Computed values

gadolinium oxyfluoride (GdOF) (Cmcm) was studied in r2SCAN, where its maximum on-site magnetic moment equals 6.84 μB, its saturation magnetization equals 0.00 T and its E(lowest non-FM order) − E(FM) equals -4 meV per magnetic atom. Tl2HgSe4 (Cmc21) was studied in r2SCAN, where its formation energy equals -0.3 eV/atom. Mg2PdO4 (Imma) was studied in PBE, where its shear elastic modulus equals 58 GPa and its Young modulus equals 153 GPa. Within r2SCAN+U+rVV10, NiMn2VO6 (P1) is found to have a magnetic moment of 0.0 μB/atom. Within r2SCAN, Li2CdPb (F-43m) is found to have an average volume per atom of 21 Å³ per atom. In experiments on it, the volume is 19.97 Å³/atom (diffraction). Within HSEsol, RbTaCl6 (C2/c) is found to have an average volume per atom of 28 Å³ per atom. Within r2SCAN+rVV10, MnTi2O4F3 (Pmmm) is found to have a maximum on-site magnetic moment of 3.15 μB, a saturation magnetization of 0.39 T, a magnitude of the spin polarization at the Fermi level of 76 % and an E(lowest non-FM order) − E(FM) of 5 meV per magnetic atom. Ni6BP2 (P-6) was studied in r2SCAN, where its average volume per atom equals 10 Å³ per atom.